First-principles data

crystal	space group	system	theory	remark	highest Γ-point phonon frequency [cm^-1]	experimental value
ordered HgS0.25Se0.75	P3m1	-	PET-OMAD-S (machine-learned potential)	without LO-TO splitting	246	-
Br2ClIn2K	I4/mmm	-	PET-MAD-S 1.6 (machine-learned potential)	without LO-TO splitting	130	-
MgPb5	P-62m	-	DFT (r2SCAN)	without LO-TO splitting	112	-
GeYZn2	P4/mmm	+2.4% biaxial strain in the (001) plane, other dimensions held	DFT (LDA)	without LO-TO splitting	218	-
Hg2Mg3S2Te3	Imm2	-	DFT (r2SCAN)	without LO-TO splitting	322	-
Mo2SSe2Te	R3m	+2.4% biaxial strain in the (0001) plane, other dimensions held	rVV10	without LO-TO splitting	387	-
As2O3	P31c	at 2.5 GPa	DFT (r2SCAN)	without LO-TO splitting	771	As2O3 (P21/c) at ambient pressure: highest zone-centre phonon = 814 cm⁻¹ (Raman)
MgO4Sc2	R3m	-	DFT-PBEsol	without LO-TO splitting	649	-